First-principles data

## rhombohedral In2Ga2S3Se3 (space group R3), Zn_Ga (site 2 of 2), 25% Zn
HSE06 results
theoretical widest gap near the Fermi level: 0.224 eV
theoretical gap between filled and empty levels: 0.000 eV

## orthorhombic Ag3NbS2Se2 (space group Cmm2), Sb_Nb, 1 in 4
HSE06 results
theoretical widest gap near the Fermi level: 2.147 eV
theoretical gap between filled and empty levels: 2.147 eV

## orthorhombic CaY2O4 (space group Cmcm)
HSE06 results
theoretical widest gap near the Fermi level: 4.766 eV
theoretical gap between filled and empty levels: 4.766 eV

## tetragonal ZnTa2N4 (space group I41/amd)
HISS results
theoretical widest gap near the Fermi level: 1.636 eV
theoretical gap between filled and empty levels: 1.636 eV

## trigonal disodium sulfite (Na2SO3) (space group P-3), N_O, 1 in 18
HSE06 results
theoretical widest gap near the Fermi level: 3.378 eV
theoretical gap between filled and empty levels: 2.563 eV
net spin moment of the cell: 1 μB
largest spin moment on one atom: 0.251 μB

## orthorhombic Ag2CdSiS4 (space group Pmn21)
LDA results
theoretical widest gap near the Fermi level: 1.043 eV
theoretical gap between filled and empty levels: 1.043 eV
experiment: band gap 2.56 eV (powder, diffuse reflectance)

## pyrite-type GeN2, Ni_N, 1 in 16
PBEsol results
remark: doubtful
theoretical widest gap near the Fermi level: 0.394 eV

## tetragonal Cs3CdCl5 (space group I4/mcm), Va_Cl (q = 0) (6-fold site), 36-atom cell
PBE0-1/3 results
remark: doubtful
theoretical widest gap near the Fermi level: 2.883 eV

## orthorhombic K2AgBi (space group Cmcm), Sn_Bi, 1 in 8
HSE12 results
remark: doubtful
theoretical widest gap near the Fermi level: 0.876 eV
theoretical gap between filled and empty levels: 0.876 eV

## triclinic RbICl (space group P-1), Ca_Rb, 1 in 10
DD-r2SCANH results
remark: doubtful
theoretical widest gap near the Fermi level: 3.067 eV

## monoclinic SrLa2SnO6 (space group P21/c), Nb_Sn, 1 in 4
BLYP results
theoretical widest gap near the Fermi level: 2.013 eV
theoretical gap between filled and empty levels: 0.044 eV

## SrHfO3 (space group Cmcm), Rb substituting for Sr (4-fold site), 1 in 8
PBEsol results
theoretical widest gap near the Fermi level: 4.146 eV
theoretical gap between filled and empty levels: 0.000 eV
experiment: undoped SrHfO3 (cubic perovskite, Pm-3m): band gap 6.1 eV

## trigonal SnPt3S4Se4 (space group P-3m1), Te_S (site 1 of 2), 1 in 16
HSE06+D3(BJ) results
theoretical widest gap near the Fermi level: 0.849 eV
theoretical gap between filled and empty levels: 0.849 eV

## monoclinic AuBiOSe (space group P21), Te_Se (site 1 of 2), 1 in 8
PBEsol results
theoretical widest gap near the Fermi level: 0.602 eV
theoretical gap between filled and empty levels: 0.602 eV

## double perovskite strontium aluminum tantalate (space group Fm-3m), Ru_Ta, 1 in 4
HISS results
remark: doubtful
theoretical widest gap near the Fermi level: 3.678 eV

## triclinic Sn2Pt2SSe7 (space group P1), Va_Pt (q = 0) (next to 6 Se), 36-atom cell
HSE12s results
theoretical widest gap near the Fermi level: 0.885 eV
theoretical gap between filled and empty levels: 0.885 eV

## orthorhombic YSc2In3N6 (space group Pmm2), As_N (site 3 of 6), 1 in 12
r²SCAN results
theoretical widest gap near the Fermi level: 0.754 eV
theoretical gap between filled and empty levels: 0.754 eV

## tetragonal barium zirconium oxide (BaZrO3) (space group I4/mcm), Ga_Zr, 1 in 6
PBEsol results
remark: doubtful: the moment doesn't fit the electron count, so bands are partly filled on this k-mesh
theoretical widest gap near the Fermi level: 3.266 eV
theoretical gap between filled and empty levels: 0.000 eV
experiment: undoped BaZrO3 (Pm-3m): band gap 5.1 eV (powder, UV-vis diffuse reflectance)

## monoclinic InGa5AlSb7 (space group Cm)
HSE06 results
theoretical widest gap near the Fermi level: 0.782 eV
theoretical gap between filled and empty levels: 0.782 eV

## CsGaS3 (space group P21/c), neutral Ga interstitial, 40-atom cell
GW (G0W0 from r2SCAN) results
remark: doubtful
theoretical widest gap near the Fermi level: 1.859 eV
experiment: undoped CsGaS3 (P21/c): band gap 2.78 eV (powder, optical absorption edge)

## monoclinic barium metatitanate (BaTiO3) (space group Pm), Va_O (q = 0) (next to 1 Ti), 30-atom cell
PBE0 results
remark: doubtful: the moment doesn't fit the electron count, so bands are partly filled on this k-mesh
theoretical widest gap near the Fermi level: 2.774 eV
theoretical gap between filled and empty levels: 0.000 eV
net spin moment of the cell: 1.251 μB
largest spin moment on one atom: 0.155 μB
experiment: undoped BaTiO3 (tetragonal, P4mm): band gap 3.2 eV

## monoclinic Rb3KAu2Sb2 (space group Pm), Va_K (q = 0), 32-atom cell
DD-r2SCANH results
remark: doubtful: the k-mesh, or the interpolation on it, may be too coarse
theoretical widest gap near the Fermi level: 1.419 eV

## chalcopyrite ZnGeSb2 (space group I-42d), Cd substituting for Zn, 1 in 8
HISS results
theoretical widest gap near the Fermi level: 0.839 eV
theoretical gap between filled and empty levels: 0.839 eV

## rhombohedral InAl3P4 (space group R3m)
DD-r2SCANH results
theoretical widest gap near the Fermi level: 2.102 eV
theoretical gap between filled and empty levels: 2.102 eV